- (112̄0) MnNiTe₂ surface [R3̄m, no. 166], 5.7 Å slab: DFT-PBEsol E_surf 0.66 J m⁻²
- Nb₂TaCN₂ [I4mm, no. 107]: DFT-r2SCAN ΔH_f -1.00 eV atom⁻¹
- (112̄0) KLuS₂ surface [R3̄m, no. 166], 6.0 Å slab: HSE06@PBE computed E_gap 3.05 eV; vs expt.: KLuS2 (R-3m): optical gap = 4.03 eV (at room temperature, by photoluminescence excitation, on Eu-doped single-crystalline platelets)
- SnBiSbTe₄ [R3m, no. 160], sheet, 1-layer: PET-OMAD-S (machine-learned potential) (remark: doubtful: it includes the strain energy of another functional's geometry) ΔH_f -0.18 eV atom⁻¹
- rhombohedral WS₂, sheet, 4 ML: DFT (LDA) computed E_gap 0.95 eV; vs expt.: WS2 (R3m): optical gap = 1.95 eV (film, 1 layer, 295 K, micro-photoluminescence peak)
- MgCdZnO3 [Imm2], (100) surface, 10.0 Å film: DFT (LDA) electron affinity 5.00 eV
- BaCoNiAs₂ [I4̄m2, no. 119]: DFT-PBE computed E_gap 0.00 eV
- MnFePtCo [P4mm], (110) surface, 4.0 Å film: DFT-PBEsol magnetization M 2.20 Bohr magnetons per atom